W3Mo5N8 (space group Cm), +2% biaxial strain in the (001) plane
functional: r²SCAN
volume: 10.4 Å³ per atom

Sn$_{3}$Ag$_{5}$Au$_{4}$ (space group P3m1, no. 156)
functional: MACE-MPA-0 (machine-learned potential)
volume: 19.8 Å³ per atom

HgTi$_{2}$N$_{2}$ (space group P4mm, no. 99)
functional: GGA-PBE
volume: 17.2 Å³ per atom

1T-tin diselenide, -2% equibiaxial strain in (0001)
functional: MACE-MPA-0+D3(BJ) (machine-learned potential)
volume: 25.0 Å³ per atom
expt.: unstrained SnSe2 (P-3m1): volume = 25.73 Å³/atom (diffraction)

WMoN2 (space group P-6m2), +2% biaxial strain in the (0001) plane
functional: GGA-PBE
volume: 10.6 Å³ per atom

L21 GaMnCo$_{2}$
functional: TPSS
volume: 11.3 Å³ per atom

PdPtSe2 (space group P-3m1)
functional: GGA-PBE
volume: 19.2 Å³ per atom

AlGa$_{2}$P$_{3}$ (space group Cc, no. 9)
functional: GGA-PBEsol
volume: 20.2 Å³ per atom

cubic antiperovskite Ba$_{3}$NBi
functional: PET-OMAD-S (machine-learned potential)
volume: 33.0 Å³ per atom

Sn$_{2}$Fe$_{12}$Cr$_{3}$Pr$_{2}$ (space group R$\bar{3}$m, no. 166)
functional: GGA-PBE
volume: 14.9 Å³ per atom

Zr$_{5}$Te$_{2}$Se$_{2}$ (space group C2/m, no. 12), +1% equibiaxial strain in (100)
functional: MACE-MPA-0 (machine-learned potential)
volume: 24.2 Å³ per atom

RhRu (space group C2, no. 5)
functional: GGA-PBEsol
volume: 13.5 Å³ per atom

Zn$_{3}$SeTe$_{2}$ (space group Imm2, no. 44)
functional: r²SCAN
volume: 26.5 Å³ per atom

Al$_{4}$Ba (space group I4/mmm, no. 139), pressure: 4 GPa
functional: r²SCAN
volume: 22.1 Å³ per atom

RbF (space group F-43m)
functional: MACE-MPA-0 (machine-learned potential)
volume: 30.9 Å³ per atom
expt.: RbF (Fm-3m): volume = 22.43 Å³/atom (diffraction)

RhPt (space group R-3m), -0.8% biaxial strain in the (0001) plane
functional: r²SCAN
volume: 14.4 Å³ per atom

LaMnGa2 (space group P4/mmm), +2.4% biaxial strain in the (001) plane
functional: MACE-MPA-0 (machine-learned potential)
volume: 20.7 Å³ per atom

ZrPCl (space group P$\bar{4}$m2, no. 115)
functional: LDA
volume: 20.3 Å³ per atom

EuPd$_{3}$P (europium palladium phosphide) (space group P4/nmm, #129)
functional: PBE+U
volume: 18.8 Å³ per atom

Pb4HgSnTe6 (space group P-3m1)
functional: GGA-PBE
volume: 33.7 Å³ per atom

GeBiSbSe4 (space group I-4m2)
functional: SevenNet-0 (machine-learned potential)
volume: 28.0 Å³ per atom

NbWCr2N2 (space group P4/nmm)
functional: GGA-PBEsol
volume: 10.7 Å³ per atom

sodium lutetium sulfide (space group R$\bar{3}$m, no. 166), +3% uniaxial strain parallel to [1$\bar{1}$00]
functional: PET-MAD-S 1.6+D3(BJ) (machine-learned potential)
volume: 21.4 Å³ per atom
expt.: unstrained NaLuS2 (R-3m): volume = 21.69 Å³/atom (300 K, diffraction)

aluminum nitride (space group P6$_{3}$/mmc, no. 194)
functional: GGA-PBEsol
volume: 8.5 Å³ per atom
expt.: AlN (P63mc): volume = 10.43 Å³/atom (diffraction)